{"formula": "InScN₂", "sg": "P-3m1, trigonal", "xc": "HSE06", "calculated direct gap Eg,dir [eV]": 2.285}
{"formula": "WSn₂SiO₈", "sg": "R3m, rhombohedral", "xc": "LDA", "calculated energy gap [eV]": 1.78}
{"formula": "TiTa2Co9", "sg": "P4/mmm", "case": "at 5 GPa", "xc": "PBEsol", "a [Å]": 3.548, "lattice parameter c [Å]": 10.61, "ρ [g/cm^3]": 11.68, "nearest-neighbor distance averaged over all atoms [Å]": 2.492, "min. Ta–1NN distance [Å]": 2.509, "longest Ta–neighbour distance in the first coordination sphere [Å]": 2.528}
{"formula": "KHF₂", "sg": "I4/mcm, tetragonal", "case": "+1.5% uniaxial strain along [100], other dimensions held", "xc": "PBE", "remark": "doubtful", "hole effective mass mh* harmonically averaged over directions [mₑ]": 4.698}
{"formula": "TlI", "case": "nanosheet", "xc": "PBE", "remark": "doubtful: it includes the strain energy of another functional's geometry", "formation energy per atom [eV/atom]": -0.72}
{"formula": "GaInSe₂", "sg": "P-6m2, hexagonal", "xc": "PBE+D3(BJ)", "remark": "without LO-TO splitting", "ω_max(Γ) [cm^-1]": 289}
{"formula": "B2 CoTi", "sg": "Pm-3m", "xc": "LDA", "remark": "doubtful", "bulk modulus K [GPa]": 211, "experiment": "bulk modulus 154 GPa"}
{"formula": "NiAl₂", "sg": "P-3m1, trigonal", "xc": "PET-OMAD-S (machine-learned potential)", "volume per atom [A^3/atom]": 13.5}